First-principles data

When CdBaTe2 (P2_1/c, No. 14) is calculated with r²SCAN+rVV10, the V/N is 37.8 Å³/atom.

When Te7O12F4 (P1, No. 1) is calculated with r²SCAN+rVV10, the V/N is 14.9 Å³/atom.

When CuLiKF5 (Amm2, No. 38) is calculated with HSE06, the V/N is 13.5 Å³/atom.

We ran r²SCAN on CuPd6Y2Lu7 (C2/m, No. 12) and found that its V/N is 22.4 Å³/atom.

When KGe2SiP3 (Pmc2_1, No. 26) is calculated with r²SCAN+rVV10, the V/N is 24.5 Å³/atom.

We ran r²SCAN on Mg3Au2Bi (P4/mmm) and found that its V/N is 20.6 Å³/atom.

We ran r²SCAN on Ti3Ba8SiS16 (Pm, No. 6) and found that its V/N is 28.2 Å³/atom.

We ran r²SCAN on AlB2C (C2/m, No. 12) (treated as non-magnetic) and found that its V/N is 8.8 Å³/atom.

When BaPoO3 (Imma, No. 74) is calculated with r²SCAN, the V/N is 17.0 Å³/atom.

When Li4PdPt3H4 (P4/mmm) is calculated with vdW-DF-cx, the V/N is 9.7 Å³/atom.

When Ca2BCF3 (Cmce) is calculated with r²SCAN+rVV10, the V/N is 12.2 Å³/atom.

We ran r²SCAN on LaAuPb5 (P4/mmm) and found that its V/N is 29.8 Å³/atom.

When TaHfCuS5 (P2_1/m, No. 11) is calculated with r²SCAN+rVV10, the V/N is 20.6 Å³/atom.

We ran r²SCAN on Pt5Zn3 (Cmmm) and found that its V/N is 14.5 Å³/atom.

We ran GGA-PBEsol on LaAuSiH (P3m1) and found that its V/N is 16.7 Å³/atom.

When demicheleite-(Br) (BiSBr) is calculated with r²SCAN+D4, the V/N is 27.8 Å³/atom. In experiments on it, the volume is 26.00 Å³/atom (diffraction).

We ran r²SCAN on SnMgO3 (Pna2_1, No. 33) and found that its V/N is 10.8 Å³/atom.

We ran r²SCAN on IrAsTe (Pmn2_1, No. 31) and found that its V/N is 20.7 Å³/atom.

We ran HSE06 on In2S3 (I4_1md, No. 109) and found that its V/N is 31.2 Å³/atom. In the lab, In2S3 (R-3c) shows a volume of 21.83 Å³/atom (diffraction).

We ran r²SCAN on Bi2Sn2Sr (P-3m1, No. 164) and found that its V/N is 36.9 Å³/atom.

When Li10B8C (P-6m2, No. 187) is calculated with r²SCAN, the V/N is 10.0 Å³/atom.

We ran r²SCAN on InNb2C MAX phase and found that its V/N is 15.8 Å³/atom.

We ran r²SCAN on MgNa12Te3F8 (I-43m, No. 217) and found that its V/N is 18.2 Å³/atom.

We ran r²SCAN on Rh3ThC (Pm-3m, No. 221) and found that its V/N is 15.3 Å³/atom.

When Te3Cl2 (P2/c, No. 13) is calculated with r²SCAN+D4, the V/N is 35.2 Å³/atom. Experimentally, Te3Cl2 (P21/c) has a volume of 30.26 Å³/atom (diffraction).

We ran r²SCAN on BeLa2N2 (I4/mmm, No. 139) and found that its V/N is 16.4 Å³/atom.

We ran r²SCAN on Cu3NiO6H6Cl2 (R-3m, No. 166) and found that its V/N is 10.3 Å³/atom.

We ran r²SCAN on ScYGeH (I4/mmm, No. 139) and found that its V/N is 17.5 Å³/atom.

We ran rev-vdW-DF2 on BeIBr (Pmc2_1, No. 26) and found that its V/N is 27.7 Å³/atom.

We ran HSE06 on Fe2GdH6 (F-43m, No. 216) and found that its V/N is 8.1 Å³/atom.

We ran r²SCAN+rVV10 on SnBrF (Pnma) and found that its V/N is 26.8 Å³/atom.

We ran rev-vdW-DF2 on InCl (Cmcm, No. 63) and found that its V/N is 29.2 Å³/atom. Measurements on InCl (P213) find a volume of 29.56 Å³/atom (diffraction).